Simulation summary

In the lab, CuI (F-43m) shows an electron affinity of 2.1 eV.
Q: What does HSE give for a (110)-oriented surface of zinc blende copper(I) iodide (film thickness 6.3 Å)?
A: The EA is 3.67 eV.

Task: estimate the optB86b-vdW result for a (110)-oriented surface of tetragonal Co$_2$ZnGe in P4/mmm, No. 123 (film thickness 6.0 Å) (remark: doubtful: it includes the strain energy of another functional's geometry).
Answer: surface formation energy 1.57 J/m2

Experiment gives undoped RuAl2 (Fddd) a band gap of 0.3 eV (polycrystal, 95% dense, Arrhenius fit of resistivity above 500 K).
Q: What does r²SCAN give for C on the Al site in orthorhombic RuAl$_2$ in Fddd, No. 70 (substituted fraction x = 1/32)?
A: The theoretical widest band gap in the vicinity of the Fermi level is 0.242 eV and the theoretical gap between the highest occupied and lowest unoccupied levels is 0.000 eV.

Task: estimate the HISS+SOC result for monoclinic Cs$_2$Al$_2$P$_2$S in C2/m, No. 12.
Answer: theoretical band gap 2.91 eV

Q: What does RS-DDH give for P on the O site (next to 1 W) in rhombohedral Bi$_6$WO$_{12}$ in R$\bar{3}$, No. 148 (substituted fraction x = 1/24)?
A: The theoretical widest band gap in the vicinity of the Fermi level is 1.664 eV, the theoretical gap between the highest occupied and lowest unoccupied levels is 1.664 eV, the M$_{tot}$ per cell is 1 μB and the maximum site-projected spin moment is 0.481 μB.

Task: estimate the DFT-LDA result for a (101)-oriented surface of delta′-dititanium nitride in I4$_1$/amd, No. 141 (film thickness 7.4 Å) (remark: doubtful: it includes the strain energy of another functional's geometry).
Answer: surface formation energy 2.81 J/m2

Task: estimate the HSE result for Re on the Mo site in monoclinic NbMoGe$_4$ in C2/m, No. 12 (substituted fraction x = 1/6).
Answer: energy of substitution 0.41 eV

Task: estimate the GGA-PBEsol result for tetragonal MgEr$_2$ in I4/mmm, No. 139.
Answer: mean Fermi speed 0.268 10⁵ m/s and maximum site-projected spin moment 2.329 μB